DFT results

LDA (VWN) gives 1T-MnTe2 [P-3m1] an electronic density of states near the Fermi level (within about 0.2 eV) of 0.765 states/eV per atom, a Fermi velocity averaged over the Fermi surface of 3.572 10⁵ m/s, a near-E_F spin polarization of -18.07 % and a maximum site-projected spin moment of 2.937 Bohr magnetons. In experiments on MnTe2 (pyrite, Pa-3), the ordered moment is 5 μB (for Mn).
r2SCAN meta-GGA gives Pb3AsPO8 [R3m] an electron band mass of 0.60 mₑ.
GFN1-xTB (tight binding) gives Sn3Ge4Si5 [No. 156] a compression modulus of 64 GPa.
revTPSS predicts that CsCl-type MgRh [Pm-3m] has an electronic density of states near the Fermi level (within about 0.2 eV) of 0.551 states/eV per atom and a Fermi velocity averaged over the Fermi surface of 6.641 10⁵ m/s.
rev-vdW-DF2 gives NiCl2 [No. 12] (remark: not the ground state; doubtful) a harmonic average of the effective mass of holes over crystal directions of 1.594 mₑ.
r2SCAN meta-GGA gives AgIn [C2/m] (-3.6% biaxial strain in the (001) plane, other dimensions held) an electronic density of states near the Fermi level (within about 0.2 eV) of 0.285 states/eV per atom, a Fermi velocity averaged over the Fermi surface of 12.86 10⁵ m/s, an E(ε) − E(0) of 28.04 meV atom⁻¹ and a half-trace of the in-plane stress tensor (compression negative) of -6.569 GPa.
r2SCAN meta-GGA gives rock-salt InN [No. 225] a cell volume per atom of 13 Å3/atom. Measurements on InN (P63mc) find a volume of 15.39 Å³/atom (diffraction).
GFN1-xTB (tight binding) predicts that GeSi4C [No. 156] (biaxially strained by +2% in the (0001) plane) has an electronic density of states near the Fermi level (within about 0.2 eV) of 0.029 states/eV per atom, an E(ε) − E(0) of 7.519 meV atom⁻¹ and a half-trace of the in-plane stress tensor (compression negative) of 3.455 GPa.